Compound  Symmetry  Case  Method  Work function Φ [eV]  observed
Sc₅S₇(101) surface  C2/m, monoclinic  -  r²SCAN  4.4  -
TbTe₃(010) surface  Cmcm, orthorhombic  -  rev-vdW-DF2  5.0  -
KPt₄Si₄(310) surface  I422, tetragonal  -  r²SCAN  3.9  -
ThSi2  I41/amd  (103) surface  r²SCAN  4.0  -
TiNb₃C₄(201) surface  Cmmm, orthorhombic  -  r²SCAN  3.6  -
Y₂SiS(010) surface  Cmcm, orthorhombic  -  r²SCAN  2.8  -
NbBe₄(103) surface  I4/mmm, tetragonal  -  r²SCAN  4.5  -
beta-NiAl(211) surface  -  no spin  r²SCAN  4.7  NiAl (Pm-3m): work function = 4.8 eV (single crystal, (110) face)
BaMn2Fe4O11  P63/mmc  (0001) surface  r²SCAN+U  4.9  -
SmRhBi  Pnma  (210) surface  r²SCAN+rVV10  3.7  -
LiMg₃Rh₂(011̄1) surface  P3̄m1, trigonal  -  r²SCAN  3.2  -
Pt₂Te₃(0001) surface  R3̄m, rhombohedral  -  rev-vdW-DF2  4.8  -
Zr3TaN2  Cmcm  (110) surface  r²SCAN  4.0  -
Ta₂Be₃(131) surface  Cmcm, orthorhombic  -  r²SCAN  4.7  -
Er₂Mo₂C₃(201̄) surface  C2/m, monoclinic  -  r²SCAN  2.6  -
NdAu₂Ge₂(103) surface  I4/mmm, tetragonal  -  r²SCAN  4.2  -